DFT results

Mg<sub>4</sub>Hg<sub>2</sub>SeTe<sub>5</sub> (space group P3m1, trigonal) was studied in MACE-MPA-0 (machine-learned potential), where its heat of formation equals -0.7 eV per atom. Within r²SCAN, LuScO<sub>3</sub> (space group P-6m2, hexagonal) is found to have a heat of formation of -3.6 eV per atom. ordered PbS<sub>0.25</sub>Se<sub>0.25</sub>Te<sub>0.5</sub> (space group R3m, rhombohedral) was studied in PBEsol, where its heat of formation equals -0.4 eV per atom. Within r²SCAN, PdHf (space group P2<sub>1</sub>/m, monoclinic) is found to have a heat of formation of -0.7 eV per atom. Experimentally, PdHf (Cmcm) has a formation enthalpy of -134.8 kJ/mol (high-temperature mixing calorimetry at 1400 K). Within HSE06, HgBa<sub>2</sub>AsSb (space group P2<sub>1</sub>/m, monoclinic) is found to have a heat of formation of -1.0 eV per atom. Within MACE-MPA-0+D3(BJ) (machine-learned potential), Cd<sub>2</sub>BaRb<sub>2</sub>O<sub>4</sub> (space group C2/m, monoclinic) is found to have a heat of formation of -1.6 eV per atom. C16 CuAl<sub>2</sub> was studied in HSE06 (remark: doubtful: it includes the strain energy of another functional's geometry), where its heat of formation equals -0.1 eV per atom. Experiment gives it a formation enthalpy of -40.2 kJ/mol (θ). Within r²SCAN, TiCaSb<sub>2</sub> (space group R3m, rhombohedral) is found to have a heat of formation of -0.8 eV per atom. GaSc<sub>2</sub>Si<sub>2</sub> (space group P4/mbm, tetragonal) was studied in optPBE-vdW, where its heat of formation equals -0.6 eV per atom. Within PBEsol, AgNaAsCl<sub>6</sub> (space group C2, monoclinic) is found to have a heat of formation of -0.8 eV per atom. Within r2SCAN+D3(BJ), Hf3ZrAu4Al4 (space group Imm2) is found to have a heat of formation of -0.6 eV per atom. Cd3AlB8 (space group P6/mmm) was studied in r²SCAN, where its heat of formation equals 0.3 eV per atom.